O incorporated on the N sublattice (site 5 of 5) in trigonal ZrNb₅CN₅ (space group P3m1, No. 156) (dopant: O, 20%) was studied in MS2, where its density of electronic states g(E) within roughly 0.4 eV on either side of the Fermi level equals 0.270 states/eV per atom.
Within MACE-MPA-0 (machine-learned potential), Al incorporated on the In sublattice in Zr₂InC MAX phase (space group P6₃/mmc, No. 194) (substitution level 1/8) is found to have a substitution energy of 0.32 eV.
Zn incorporated on the Ga sublattice in trigonal GaAlNAs (space group P3m1, No. 156) (dopant: Zn, 25%) was studied in PBEsol+D3, where its density of electronic states g(E) within roughly 0.4 eV on either side of the Fermi level equals 0.136 states/eV per atom.
Within r2SCAN, a neutral Al-on-Sc antisite defect (site 2 of 2) in monoclinic Sc₂InAlN₄ (space group P2/m, No. 10) (periodic cell with 32 atoms) is found to have a calculated maximum gap around the Fermi energy of 1.938 eV and a calculated ε(lowest unoccupied) − ε(highest occupied) of 1.938 eV.
Within SevenNet-l3i5 (machine-learned potential), tetragonal Sc₂AsPO₈ (space group I4̄m2, No. 119) is found to have a polycrystalline shear wave velocity of 4.181 km/s and a Debye temperature from elastic constants of 617.1 K.
Within PBEsol, HfTaCrN3 (space group Imm2) is found to have a magnetic moment of 0.32 μ_B/atom.
Measurements on bulk Bi2Se2Te (alloy, R-3m) find a band gap of 0.25 eV (ARPES at 10-80 K). Within PBE0@PBE, a two-dimensional crystal of skippenite (Bi₂Se₂Te) (thickness of 3 layers) is found to have a calculated band gap of 1.60 eV.
CrFe4 (space group C2/m) was studied in MEAM (force field), where its volume equals 11.8 Å³/atom.
Within PBEsol, Zn incorporated on the Cu sublattice (site 4 of 4) in rhombohedral cuprous iodide (CuI) (space group R3m, No. 160) (dopant: Zn, 6.25%) (remark: doubtful: the moment doesn't fit the electron count, so bands are partly filled on this k-mesh) is found to have a total spin magnetic moment of the cell of 0.589 μB and a maximum site-projected spin moment of 0.159 μB.
A sheet of Mo2S3Se (space group Cm) (2 layers) was studied in r2SCAN+D3(BJ), where its cleavage energy E_cl equals 0.47 J m-2.
Within LDA, a two-dimensional crystal of Hf₃TaS₃Se₅ is found to have a work function of 5.32 eV.
A sheet of MnPtSe2S2 was studied in LDA (remark: doubtful: it includes the strain energy of another functional's geometry), where its alloy formation energy referenced to the corresponding MnPtS₄ and MnPtSe₄ sheets equals 2.007 meV atom⁻¹.